Q: What does GGA-PBE give for ScY2AlN4 (space group P-42m) (remark: doubtful)?
A: The average high-frequency dielectric constant is 6.583 and the static refractive index n(0) averaged over directions is 2.566.

Q: What does LDA give for tungsten(IV) sulfide (space group P6_3/mmc, #194) (under biaxial strain of +2.4% in the (0001) plane)?
A: The average high-frequency dielectric constant is 12.20 and the static refractive index n(0) averaged over directions is 3.492.
In experiments on unstrained WS2 (3R, R3m), the electronic permittivity is 19 (in the basal plane, 298 K, derived from reflectance at 0.83 um). In experiments on unstrained WS2 (P63/mmc), the refractive index is 3.75 (at 1550 nm, in the basal plane, spectroscopic ellipsometry).

Task: estimate the r²SCAN result for YSc2InN4 (space group I-4m2, #119) (under biaxial strain of -0.75% in the (001) plane) (remark: doubtful).
Answer: average high-frequency dielectric constant 8.925 and static refractive index n(0) averaged over directions 2.988

Q: What does LDA give for CaO2 (space group I4/mmm)?
A: The average high-frequency dielectric constant is 3.511, the static refractive index n(0) averaged over directions is 1.874 and the optical birefringence (extraordinary minus ordinary) is 0.046.
Experiment gives it a refractive index of 1.895 (tetragonal, at 589 nm).

Task: estimate the r²SCAN result for rock-salt strontium monotelluride (under biaxial strain of -3.6% in the (111) plane).
Answer: average high-frequency dielectric constant 5.622, static refractive index n(0) averaged over directions 2.371 and optical birefringence (extraordinary minus ordinary) 0.023
Measurements on unstrained SrTe (Fm-3m) find a refractive index of 2.408 (at 589 nm).

Task: estimate the PBE+D3(BJ) result for CsCl-type caesium bromide (space group Pm-3m, #221).
Answer: average high-frequency dielectric constant 3.038, static refractive index n(0) averaged over directions 1.743 and optical birefringence (extraordinary minus ordinary) 0.000
Measurements on it find an electronic permittivity of 2.78 and a refractive index of 1.669 (n infinity, electronic long-wavelength limit).

Task: estimate the LDA result for AuI (space group P42/ncm).
Answer: average high-frequency dielectric constant 8.018 and static refractive index n(0) averaged over directions 2.832

Task: estimate the GGA-PBEsol result for ZnTe (space group F-43m) (remark: doubtful).
Answer: average high-frequency dielectric constant 9.114
Experimentally, it has an electronic permittivity of 7.28.